Ga4N2PAs in P3m1; revTPSS (remark: doubtful: it includes the strain energy of another functional's geometry); formation energy from the elements -0.11 eV atom⁻¹
ordered AlAs₀.₇₅Sb₀.₂₅ in I-42m; r2SCAN meta-GGA; formation energy from the elements -0.51 eV atom⁻¹
ScPdGa in Pnma; SevenNet-l3i5 (machine-learned potential); arithmetic mean of the Voigt and Reuss shear moduli 12.43 GPa; Hill Young's modulus E_H 35.85 GPa; Poisson's ratio (Voigt–Reuss–Hill average) 0.442; longitudinal acoustic velocity (polycrystalline average) 4.163 km/s; polycrystalline transverse sound velocity 1.341 km/s; Debye temperature (elastic) 174.4 K
Mo₂Cr₃C₂ in C2/m, -1.2% uniaxial strain along [100]; HSE06 hybrid DFT; total energy per atom referenced to zero strain 1.440 meV per atom; tension-positive uniaxial stress -3.054 GPa
Cu2SiSe4 in I-42m; r2SCAN meta-GGA; lattice parameter a 5.434 Å; lattice parameter c 10.46 Å; mass per unit volume 5.066 g/cm³; mean nearest-neighbour distance 2.313 Å
ZnS in P6₃/mmc; DFT (PBEsol); calculated lowest direct bandgap 1.751 eV [experiment: ZnS (sphalerite, F-43m): band gap 3.54 eV (298 K)]
Sr₂MgSe₃ in P-3m1; HSE06+BSE; BSE refractive index at 589 nm 2.617
BaCo₆As₂ in P4/mmm, +0.8% biaxial strain in the (001) plane; DFT (PBEsol) (remark: doubtful); total energy per atom referenced to zero strain 0.470 meV per atom
Li₂CeN₂ in P-3m1; r2SCAN meta-GGA; V/N 12.0 Å³ per atom
Hf₄SnS₃Se₇ in P3m1, +1.6% uniaxial strain along [1-100], other dimensions held; PBE0 (remark: doubtful: the step to a band edge, which was taken from another method's bands, may not hold here); calculated energy gap 1.66 eV
NbMoSe₄ in P-3m1, +1.5% uniaxial strain along [11-20]; rev-vdW-DF2; V/N 21.4 Å³ per atom
Ca₂Ni₃CuSiGe in P3m1; DFT-LDA; mean density of states in a window of roughly ±0.2 eV centred on E_F 0.500 states/eV per atom
In₇N₂P₅ in I-4m2; r2SCAN meta-GGA (remark: doubtful: the gap is so narrow that the bands may be crossed or inverted); calculated energy gap 0.11 eV
Mg₂FeH₆ in Fm-3m; optPBE-vdW; strong-absorption edge at α = 10 × 10⁴ cm⁻¹ 3.239 eV; reflectivity R(λ = 589 nm) 18.19 %; n at 589 nm 2.487; Im(ñ) at 589 nm 0.001; n at 193 nm 2.494; Im(ñ) at 193 nm 1.530
Ti₂NbSb in P4/mmm; MS-B86bl; formation energy from the elements -0.40 eV atom⁻¹
Ag₅FI₄ in I4/mmm; GFN1-xTB (tight binding) (remark: without LO-TO splitting); ω_max(Γ) 169 cm^-1
C₇H₈O₂Se in P-1; HSE06+D3; electron effective mass m* 2.47 m0
fcc NpH₂, +0.8% biaxial strain in the (001) plane; DFT (PBEsol) (remark: not the ground state); Fermi-surface average of v_F 1.355 10⁵ m/s; spin polarization near E_F 74.99 %; highest spin moment of any atom 2.910 μ_B; total energy per atom referenced to zero strain 0.225 meV per atom; mean in-plane normal stress in the tension-positive convention 0.339 GPa
InScAl₂N₄ in P3m1; MACE-MPA-0 (machine-learned potential); softest optical mode frequency at q = 0 (negative if unstable) 52.35 cm^-1
Pd₃Tl₂SeS in R3m; BLYP (remark: doubtful: it includes the strain energy of another functional's geometry); formation energy from the elements -0.20 eV atom⁻¹
Ta₂FeCu in P4/mmm, on the lattice of Hf2FeCu; PBEsol+SOC; mean density of states in a window of roughly ±0.2 eV centred on E_F 0.804 states/eV per atom; highest spin moment of any atom 1.378 μ_B; maximum absolute site-resolved orbital moment m_orb 0.066 μ_B
TiO₂ in P6₂22, started as P6222; AM05; V/N 19.8 Å³ per atom [experiment: TiO2 (P42/mnm): volume 10.39 Å³/atom (300 K, diffraction)]
CaIn in Pm-3m; r2SCAN meta-GGA; c44 39.23 GPa; Poisson's ratio (Voigt–Reuss–Hill average) 0.263
NiFe in Pm-3m; r2SCAN meta-GGA; mean density of states in a window of roughly ±0.2 eV centred on E_F 1.309 states/eV per atom; Fermi-surface average of v_F 3.103 10⁵ m/s; spin polarization near E_F -78.90 %; highest spin moment of any atom 3.146 μ_B; total energy with respect to the P42/mmc structure 122.2 meV per atom [experiment: NiFe (alloy, Fm-3m): ordered moment 2.6 μB (for Fe, neutron diffuse scattering)]